Computed values

* WMoSe4 (space group P-6m2): optB88-vdW atomic volume 21.5 Å3/atom
* tetragonal BeTeO4 (space group No. 82), +3.6% shear strain between [100] and [001]: DFT (r2SCAN) strain energy 1.172 meV/atom, shear component of the stress tensor 0.708 GPa
* tetragonal CSi3 (space group No. 115), +2.25% shear strain between [100] and [001]: DFT (PBE) avg. NN distance r_NN 2.060 Å, minimum first-shell coordination distance d_min of Si 1.987 Å, longest Si bond length in the first coordination shell 2.295 Å
* orthorhombic Hf2ZrV (space group No. 44), -1% biaxial strain in the (001) plane: DFT (PBE) lattice constant a 3.347 Å, cell parameter along the b axis 9.745 Å, length of lattice vector c 5.007 Å, crystal density 10.15 g/cc, avg. NN distance r_NN 2.796 Å, minimum first-shell coordination distance d_min of Hf 2.776 Å
* YNbN2S (space group P-6m2), +1% uniaxial strain along [0001]: DFT (PBE) min. optical phonon freq. at Γ (imag. as negative) 66.96 cm^-1
* alpha-Bi2Pd (space group No. 12), started as C2/m: r²SCAN+rVV10 average DOS within approximately ±0.2 eV of the Fermi level 0.346 states/eV per atom
* tetragonal Sr2ZrRuO6 (space group No. 87): MS2 average DOS within approximately ±0.4 eV of the Fermi level 0.232 states/eV per atom, degree of spin polarisation around E_F -95.42 %, highest spin magnetic moment among all atomic sites 1.427 μB
* orthorhombic iridium monosilicide, at 2.5 GPa: DFT (r2SCAN) longest Si bond length in the first coordination shell 2.694 Å, (V − V_0)/V_0 -1.094 %
* orthorhombic MoTiS4 (space group No. 65), on the lattice of MoZrS4: DFT (PBEsol) calculated bandgap 0.00 eV
* trigonal In3GaSe4 (space group No. 156), +2.4% uniaxial strain along [1-100], other dimensions held: DFT (LDA) (remark: doubtful: the gap is so narrow that the bands may be crossed or inverted) calculated lowest direct bandgap 0.075 eV
* monoclinic GaSbTe3 (space group No. 12): PBE+D3(BJ) formation enthalpy -0.09 eV/atom
* orthorhombic MnFe2Pt (space group No. 25), +1% biaxial strain in the (100) plane: DFT (r2SCAN) average DOS within approximately ±0.2 eV of the Fermi level 0.621 states/eV per atom, degree of spin polarisation around E_F -53.79 %, highest spin magnetic moment among all atomic sites 3.721 μB
* tetragonal Mg3ZnO4 (space group No. 123): DFT (PBEsol) G_VRH 109.3 GPa, Young's modulus E in the Hill approximation 269.1 GPa, relative energy vs. the R-3m polymorph -2.26 meV/atom, ν_VRH 0.231, longitudinal wave velocity of the polycrystalline aggregate 8.387 km s⁻¹
* wurtzite gallium(III) phosphide (space group No. 186), -0.8% uniaxial strain along [0001]: PBEsol+SOC calculated bandgap 1.24 eV; vs measured: GaP (wurtzite, P63mc): band gap 2.13 eV (nanostructure, 4 K)
* trigonal ZrSiC2 (space group No. 156): PET-OMat-S (machine-learned potential) formation enthalpy -0.02 eV/atom
* AgBiPCl, sheet, +2% biaxial strain in its plane: DFT (r2SCAN) calculated bandgap 0.85 eV